Simulation summary

EuCu intermetallic [P6₃/mmc]
functional: DFT (r2SCAN)
remark: without LO-TO splitting
highest zone-center phonon frequency: 204 cm⁻¹

VWTa2C4 [R-3m]
functional: MACE-MPA-0 (machine-learned potential)
remark: without LO-TO splitting
highest zone-center phonon frequency: 636 cm⁻¹

BaC₂ (barium carbide) [C2/m]
functional: DFT (PBEsol)
remark: without LO-TO splitting
highest zone-center phonon frequency: 1852 cm⁻¹
expt.: BaC2 (I4/mmm): highest zone-centre phonon 1832 cm⁻¹ (powder)

Pt3AgRh4 [P2/m]
functional: PET-OMat-S (machine-learned potential)
remark: without LO-TO splitting
highest zone-center phonon frequency: 226 cm⁻¹

Bi₂Li₆SC₄O₁₆ [Fd3̄]
functional: DFT (PBEsol)
remark: without LO-TO splitting
highest zone-center phonon frequency: 1416 cm⁻¹

Cd₆S₄SeTe [P3m1]
functional: PET-OMat-S (machine-learned potential)
remark: without LO-TO splitting
highest zone-center phonon frequency: 275 cm⁻¹

La₃Pd₄Cu₄ intermetallic [Immm]
functional: DFT (PBEsol)
remark: without LO-TO splitting
highest zone-center phonon frequency: 210 cm⁻¹

ScPO₄ [Cmcm]
functional: SevenNet-l3i5+D3(BJ) (machine-learned potential)
remark: without LO-TO splitting
highest zone-center phonon frequency: 1126 cm⁻¹

C₆H₈O₂ [C2/c]
functional: r²SCAN+D3(BJ)
remark: without LO-TO splitting
highest zone-center phonon frequency: 3190 cm⁻¹

C₃H₆N₂S [P2₁/c], external pressure of 2 GPa
functional: PET-OMAD-S+D3(BJ) (machine-learned potential)
remark: without LO-TO splitting
highest zone-center phonon frequency: 3343 cm⁻¹

TiNi₆Ge₆ (titanium nickel germanide) [P6/mmm]
functional: MACE-MPA-0 (machine-learned potential)
remark: without LO-TO splitting
highest zone-center phonon frequency: 340 cm⁻¹

Mg₃Pt₂In₂ intermetallic [R3̄m]
functional: MACE-MPA-0 (machine-learned potential)
remark: without LO-TO splitting
highest zone-center phonon frequency: 290 cm⁻¹

Cu₂GaScO₄ (copper gallium scandium oxide) [P3̄m1]
functional: DFT (PBEsol)
remark: without LO-TO splitting
highest zone-center phonon frequency: 744 cm⁻¹

C₁₇H₂₂B₁₀ [P1̄], external pressure of 1 GPa
functional: PET-OMAD-S+D3(BJ) (machine-learned potential)
remark: without LO-TO splitting
highest zone-center phonon frequency: 3133 cm⁻¹

Ba2PdAu3Ga4 [P-4m2]
functional: DFT (PBEsol)
remark: without LO-TO splitting
highest zone-center phonon frequency: 186 cm⁻¹

CuBeSe₂ (copper beryllium selenide) [I4̄2d]
functional: PET-OMat-S (machine-learned potential)
remark: without LO-TO splitting
highest zone-center phonon frequency: 461 cm⁻¹

Cd₄ZnHgSe₆ (cadmium zinc mercury selenide) [P1]
functional: Stillinger-Weber (force field)
remark: without LO-TO splitting
highest zone-center phonon frequency: 297 cm⁻¹

Ba₄SiBr₄ [C2/m]
functional: PET-MAD-S 1.6 (machine-learned potential)
remark: without LO-TO splitting
highest zone-center phonon frequency: 228 cm⁻¹

Ca₂HfO₄ (calcium hafnium oxide) [I4/mmm]
functional: DFT (PBEsol)
remark: without LO-TO splitting
highest zone-center phonon frequency: 671 cm⁻¹

Mn₃Pd₄ intermetallic [C2/m]
functional: PET-OMat-S (machine-learned potential)
remark: not the ground state; without LO-TO splitting
highest zone-center phonon frequency: 222 cm⁻¹

GeSb₂Se₄ [I4̄m2]
functional: DFT (PBEsol)
remark: without LO-TO splitting
highest zone-center phonon frequency: 139 cm⁻¹

Pb₃CdTe₄ (lead cadmium telluride) [R3̄m]
functional: PET-OMAD-S (machine-learned potential)
remark: without LO-TO splitting
highest zone-center phonon frequency: 118 cm⁻¹

ZnCuAgY₃Mg₃ [P6̄]
functional: PET-OMat-S (machine-learned potential)
remark: without LO-TO splitting
highest zone-center phonon frequency: 251 cm⁻¹

AlInPAs [Pmm2], uniaxial [001] strain of +1.5%
functional: DFT (PBEsol)
remark: without LO-TO splitting
highest zone-center phonon frequency: 396 cm⁻¹